Computed values

DFT-HSE06 run on GaIr2W (P4/mmm), (110) surface, 6.0 Å film finished: E_vac − E_F = 4.9 eV
r²SCAN+rVV10 run on CoC6N6H8O2 (C2/m) finished: unit cell dimension a = 11.85 angstrom, lattice parameter b = 7.311 angstrom, c lattice constant = 6.361 angstrom
rVV10 run on TaHf3Se8 (P-3m1), neutral Ta-on-Hf antisite defect (site 1 of 2), 36-atom cell finished: D(E) averaged from about 0.4 eV below to about 0.4 eV above E_F = 0.342 states/eV per atom
DFT-PBEsol run on CrCs4Se4 (I-42m) finished: max. atomic spin moment m_s = 1.987 μ_B
HSE12 run on KTe (P6_3/mmc) finished: calculated minimum vertical band gap = 1.764 eV
AM05 run on AuNiPd2 (P4/mmm), Hg on the Au site, 1 in 8 (remark: doubtful: it includes the strain energy of another functional's geometry) finished: substitutional energy = -0.8 eV
rMS-RPBEl run on CrTiP (P-62m) finished: mean atomic volume = 13 Å³ per atom [observed: volume 12.96 Å³/atom (diffraction)]
DFT-r2SCAN run on Zr6SiSb2 (P-62m), (10-10) surface, 6.5 Å film finished: average nearest-neighbour interatomic distance = 2.790 angstrom, height difference between the highest and lowest nuclei in the film = 4.530 angstrom, minimum interatomic distance = 2.707 angstrom
MACE-MPA-0 (machine-learned potential) run on SrH2PbO2Br2 (Cm) finished: mean atomic volume = 20 Å³ per atom
DFT-PBEsol run on Sr2CuP2O8 (C2/m) (remark: not the ground state) finished: max. atomic spin moment m_s = 0.623 μ_B
DFT-PBEsol run on PbBa2Br3I3 (P-62m) finished: density ρ = 6.005 g/cc, average nearest-neighbour interatomic distance = 3.289 angstrom, unit cell dimension a = 8.477 angstrom, c lattice constant = 4.897 angstrom, average distance from Ba to its 9 nearest neighbors = 3.459 angstrom, average distance from Pb to its 9 nearest neighbors = 3.282 angstrom
DFT-r2SCAN run on SnAg7 (Fm-3m) finished: unit cell dimension a = 8.316 angstrom
optB88-vdW run on Bi2PtSc6 (P31m) finished: D(E) averaged from about 0.4 eV below to about 0.4 eV above E_F = 1.244 states/eV per atom
PBEsol+SOC run on CoVAs (Pnma), (001) surface, 10.3 Å film finished: surface energy γ = 2.3 J/m2
HISS run on AlGa2BAs4 (Cm) finished: CBM effective mass = 0.30 mₑ
DFT-r2SCAN run on ordered Ba0.5Sr1.5SnO4 (Cm) finished: mean atomic volume = 15 Å³ per atom